| Compound | Symmetry | Case | Theory | Result | experiment |
|---|---|---|---|---|---|
| barium rhodium oxide BaRh2O6 | P-31m | - | r2SCAN meta-GGA | vibrational free energy F_vib at T = 50 K 64 meV atom⁻¹; vibrational free energy F_vib at T = 100 K 61 meV atom⁻¹; vibrational free energy F_vib at T = 200 K 50 meV atom⁻¹; vibrational free energy F_vib at T = 298 K 32 meV atom⁻¹; vibrational free energy F_vib at T = 600 K -62 meV atom⁻¹; vibrational free energy F_vib at T = 1000 K -241 meV atom⁻¹ | - |
| YAgCr2O8 | I-4m2 | at 300 K | r2SCAN meta-GGA | median free path ℓ of the phonons that carry heat 8.8 nm; median group speed of heat-conducting phonon modes 2.4 km/s; τ_median of heat-conducting phonons 3.3 ps | - |
| silver cadmium indium sulfide AgCd2InS4 | I-42m | - | r2SCAN+rVV10 | one-dimensional r.m.s. amplitude of vibration of silver atoms at 0 K 0.056 Å; one-dimensional r.m.s. amplitude of vibration of cadmium atoms at 0 K 0.048 Å; one-dimensional r.m.s. amplitude of vibration of indium atoms at 0 K 0.043 Å; one-dimensional r.m.s. amplitude of vibration of sulfur atoms at 0 K 0.054 Å | - |
| intermetallic LaRh2Ga2 | P4/nmm | - | r2SCAN meta-GGA | dimensionless electron–phonon coupling (EPC) strength λ 0.90; relative contribution of the three lowest phonon branches to λ 57 %; Tc 3.5 K; anisotropic superconducting transition temperature 3.8 K; Tc (McMillan) 3.8 K; Tc^AD 4.0 K | electron–phonon coupling constant 0.641 (polycrystal, by McMillan's formula, McMillan formula) |